vdW-DF3-opt2 predicts that orthorhombic NaSc(SeO3)2 (Pnma) has a formation energy of -1.9 eV/atom.
DFT-HSE06 gives rhombohedral Cs4PbBr6 a volume of 45 Å³/atom. In the lab, it shows a volume of 42.84 Å³/atom (diffraction).
B3LYP gives spinel HgCr2Se4 a lattice constant a of 11.005 Å. Experiment gives it a = 10.753 Å (spinel, 298 K).
B3LYP predicts that orthorhombic K2CuNbS4 (Fddd) has a volume of 29 Å³/atom. Experiment gives K2CuNbS4 (Fddd) a volume of 26.50 Å³/atom (diffraction).
DFT-PBE predicts that CuAs2O4 (P42/mbc) has an elastic constant C33 of 124 GPa, an elastic constant C44 of 6.0 GPa and an elastic constant C66 of 8.9 GPa.
r2SCAN+rVV10 predicts that Magnéli phase V5O9 (P-1) has a spin moment of V of 1.28 μB.
B3LYP gives cubic Laves phase YAl2 a lattice constant a of 7.910 Å. Measurements on it find a = 7.863 Å (powder XRD).
DFT-r2SCAN gives cubic EuB6 (Pm-3m) a spin moment of Eu of 6.68 μB.
vdW-DF-cx predicts that rock-salt EuSe has a bulk modulus of 50 GPa. Experimentally, it has a bulk modulus of 52 GPa (298 K).
DFT (LDA) gives tetragonal BeI2 (I4_1/acd) a formation energy of -0.5 eV/atom. Experimentally, BeI2 (phase not stated) has a formation enthalpy of -192.5 kJ/mol (298.15 K).
DFT-PBE gives olivine LiFePO4 a lattice constant a of 10.411 Å, a lattice constant b of 6.041 Å and a lattice constant c of 4.734 Å. When it is measured, a = 10.322, b = 6.003, c = 4.686 Å (olivine, Pnma setting, powder XRD refinement, on the paper's own axes).
DFT-HSE06 gives cubic Sc2O3 (Ia-3) an elastic constant C33 of 292 GPa, an elastic constant C44 of 94.7 GPa and an elastic constant C66 of 94.7 GPa.